crystal, space group, case, functional, remark, result, experiment
K2SnCd2Te4, "C2/m, No. 12", -, LDA, -, calculated smallest direct gap 1.093 eV, -
ordered Cs0.5Li0.5I, "P4/nmm, No. 129", uniaxial [001] strain of +1.5%, PBEsol+D3+SOC, -, calculated smallest direct gap 3.392 eV, -
HfGeO4, "C2/m, No. 12", -, LDA, -, calculated smallest direct gap 3.784 eV, -
chalcopyrite MgSiAs2, I-42d, "+3% biaxial strain in the (001) plane, other dimensions held", B3PW91, -, "calculated smallest direct gap 2.212 eV; energy relative to the unstrained cell 18.26 meV/atom; mean in-plane stress, positive in tension 3.965 GPa", unstrained MgSiAs2 (I-42d): band gap 1.83 eV
defect chalcopyrite CdAl2S4, -, -, LAK, -, calculated smallest direct gap 4.013 eV, "band gap 3.82 eV (single crystal, 295 K, transmittance and reflectance)"
ZnLaLuSiO6, "R3, No. 146", -, DD-r2SCANH, -, calculated smallest direct gap 7.602 eV, -
GaTaO4, "C2/m, No. 12", -, GW (G0W0@r2SCAN), -, calculated smallest direct gap 6.582 eV, -
Ga3AlN4, Amm2, -, GGA-PBEsol, -, calculated smallest direct gap 2.208 eV, "Ga3AlN4 (alloy, P63mc): band gap 3.95 eV (film, 106 nm, 300 K, spectroscopic ellipsometry)"
LiCuHfBr6, "R3, No. 146", +1.5% shear deformation between [1-100] and [0001], DD-PBE0, -, calculated smallest direct gap 4.200 eV, -
InAlGa2P4, "Amm2, No. 38", with the lattice vectors of InAlGa2As4, LDA, -, calculated smallest direct gap 0.781 eV, -
Sr2OPo, "P4/nmm, No. 129", +1.5% shear deformation between [001] and [110], HSE, -, calculated smallest direct gap 2.627 eV, -
Al6WO12, "R-3, No. 148", -, DD-RSH-CAM, -, calculated smallest direct gap 6.066 eV, -
CuTlSe2, "P-4m2, No. 115", -, ωB97X, -, calculated smallest direct gap 3.442 eV, -
scheelite LuNbO4, "I41/a, No. 88", "+1% equibiaxial strain in (001), other strain components zero", r²SCAN, -, calculated smallest direct gap 4.278 eV, -
BaPbSe2, P4/mmm, -, HSE, -, calculated smallest direct gap 1.593 eV, -
Ba3SnS4, "Pmm2, No. 25", at 6 gigapascals, HSE, -, calculated smallest direct gap 1.716 eV, -
TiSi4C5, I-4m2, -, HSE, -, calculated smallest direct gap 1.866 eV, -
YScAlN3, "P3m1, No. 156", uniaxial [1-100] strain of -0.8%, GGA-PBEsol, -, calculated smallest direct gap 1.394 eV, -
InGa3P2As2, "R3m, No. 160", -, HSE, -, calculated smallest direct gap 0.966 eV, -
LiSr2PO, "P4/mmm, No. 123", with the lattice vectors of LiSr2AsO, GGA-PBEsol, doubtful: the gap is so narrow that the bands may be crossed or inverted, calculated smallest direct gap 0.039 eV, -
Mg3BN3, "P4/mmm, No. 123", uniaxial [001] strain of -1.2%, DD-r2SCANH, -, calculated smallest direct gap 1.984 eV, -
bridgmanite (MgSiO3), Pnma, -, DD-r2SCANH, -, calculated smallest direct gap 10.04 eV, "MgSiO3 (enstatite, Pbca): band gap 8.8 eV (300 K, normal-incidence specular reflectance)"
GaAl2As3, "C2221, No. 20", with the lattice vectors of GaAl2P3, GGA-PBEsol, -, calculated smallest direct gap 1.131 eV, -
ZnHg4S4Te, I-4, -, HSE, -, calculated smallest direct gap 0.670 eV; hole mass (harmonic mean over directions) 0.164 m_e; shear modulus (Hill average) 19.36 GPa; Young's modulus (Hill average) 52.11 GPa; elastic constant C11 78.03 GPa; elastic constant C12 42.18 GPa, -
Sc2InGaO6, "P-3m1, No. 164", at 6 gigapascals, DD-r2SCANH, -, calculated smallest direct gap 4.994 eV, -
Ga2InB2P5, "Cm, No. 8", -, LDA, doubtful: the gap is so narrow that the bands may be crossed or inverted, calculated smallest direct gap 0.019 eV, -
FrRb2Ag3P2, R-3m, -, HSE, -, calculated smallest direct gap 2.009 eV, -
Al2BAs3, "Imm2, No. 44", -, HSE03, -, calculated smallest direct gap 1.593 eV, -
ordered In0.8Ga0.2Sb, "I-4, No. 82", -, r²SCAN, doubtful: the gap is so narrow that the bands may be crossed or inverted, calculated smallest direct gap 0.075 eV, "In0.8Ga0.2Sb (alloy, F-43m): band gap 0.23 eV (polycrystal, 300 K, electrical and optical)"
Ba3BN3, "P4/mmm, No. 123", -, TASK, -, calculated smallest direct gap 1.675 eV, -
KNa2Bi, "Fm-3m, No. 225", -, PBEsol+D3(BJ), -, calculated smallest direct gap 0.211 eV, -
CdZnSSe, "R3m, No. 160", -, PBE0, -, calculated smallest direct gap 2.309 eV, "Cd0.5Zn0.5S0.5Se0.5 (wurtzite, P63mc): band gap 2.43 eV (film, 300 K, optical transmission)"